Task: estimate the r²SCAN result for C2 Hf1 N6 Zr7 (space group Pm).
Answer: volume 12.3 Å³/atom

Task: estimate the GGA-PBEsol result for BePbAs2 (space group R3m).
Answer: volume 23.1 Å³/atom

Q: What does r²SCAN give for Ge1 O4 Si1 (space group P21)?
A: The volume is 14.4 Å³/atom.

Q: What does GGA-PBEsol give for ZrTa2Au (space group Ama2)?
A: The volume is 18.2 Å³/atom.

Measurements on RbF (Fm-3m) find a volume of 22.43 Å³/atom (diffraction).
Q: What does SevenNet-0 (machine-learned potential) give for RbF (space group Fm-3m)?
A: The volume is 23.5 Å³/atom.

Task: estimate the GGA-PBEsol result for Al2 As1 Ga1 P1 Sb1 (space group P1).
Answer: volume 23.7 Å³/atom

Q: What does PET-MAD-S 1.6 (machine-learned potential) give for Ge3 N8 Sn3 (space group P-6)?
A: The volume is 14.3 Å³/atom.

Task: estimate the GGA-PBEsol result for InGa3Sb4 (space group P-43m).
Answer: volume 30.0 Å³/atom

Task: estimate the PBE+U result for Hf1 O4 Ti1 (space group I-4m2).
Answer: volume 13.1 Å³/atom

Q: What does rev-vdW-DF2 give for Ta2 Te1 (space group P4/nmm)?
A: The volume is 21.6 Å³/atom.

Task: estimate the GGA-PBEsol result for SrCa3Se4 (space group Pm-3m).
Answer: volume 26.6 Å³/atom

Q: What does PET-OMAD-S (machine-learned potential) give for Al4 Ga1 P5 (space group R3m)?
A: The volume is 20.4 Å³/atom.

Q: What does PET-MAD-S 1.6 (machine-learned potential) give for NaLi3Ga4S8 (space group P-4)?
A: The volume is 20.9 Å³/atom.

Task: estimate the PET-OMAD-S (machine-learned potential) result for C6 Ge2 Si1 Sn3 (space group Cm).
Answer: volume 13.6 Å³/atom

Task: estimate the GGA-PBEsol result for Hf3 O2 Zr3 (space group P321).
Answer: volume 17.0 Å³/atom

When Cu1 La1 O1 Se1 (P4/nmm) is measured, the volume is 18.19 Å³/atom (diffraction).
Task: estimate the GGA-PBEsol result for Cu1 La1 O1 Se1 (space group P4/nmm).
Answer: volume 17.4 Å³/atom